PET-OMAD-S (machine-learned potential) run on tetragonal Al2NP (space group P-4m2, tetragonal), ε_biax = +2.4% in the (110) plane, all other strains zero (remark: without LO-TO splitting) finished: highest phonon wavenumber at q = 0 (without LO–TO splitting) = 497 cm-1
PBEsol run on Ti2TaHfSi4 (space group Pmmm), +1% biaxial strain in the (001) plane finished: atomic volume = 15 Å^3/atom
WC run on ordered InSe0.5S0.5, 2D form finished: computed energy band gap = 1.8 eV
PBEsol run on hcp lutetium, uniaxially strained by -2.25% along [0001], zero transverse strain finished: average DOS within approximately ±0.2 eV of the Fermi level = 1.634 states/eV per atom, mean Fermi speed = 3.164 10⁵ m/s
PET-MAD-S 1.6 (machine-learned potential) run on orthorhombic copper gallium sulfide (CuGaS2) (space group Pmn21, orthorhombic) finished: formation energy per atom = -0.7 eV per atom
PBEsol run on beta-silicon nitride (space group P63/m, hexagonal), P63 starting geometry finished: formation energy per atom = -1.3 eV per atom [observed: formation enthalpy = -828 kJ/mol (powder, 298.15 K, fluorine combustion calorimetry)]
MACE-MPA-0 (machine-learned potential) run on CSi3 (space group C2) finished: formation energy per atom = 0.4 eV per atom
r²SCAN+rVV10 run on orthorhombic AgBiClP (space group Pmn21, orthorhombic) finished: atomic volume = 23 Å^3/atom
SCAN run on Cs2ZrF4Br2 (space group P4/mmm) finished: computed energy band gap = 0.0 eV
PBEsol run on tetragonal AlBi2IrO6 (space group P4/mmm, tetragonal) finished: formation energy per atom = -1.3 eV per atom
r2SCAN run on CoNiO4, 2D form, uniaxial strain of +2% parallel to the shortest primitive vector finished: highest spin magnetic moment among all atomic sites = 0.896 μB, E_strain = 3.799 meV/atom, uniaxial stress as force per unit width (positive for tension) = 2.680 N/m
RPBE run on monoclinic Cu3Ni3Sn2 (space group Pm, monoclinic), uniaxially strained by +1.5% along [001], zero transverse strain finished: average DOS within approximately ±0.2 eV of the Fermi level = 0.522 states/eV per atom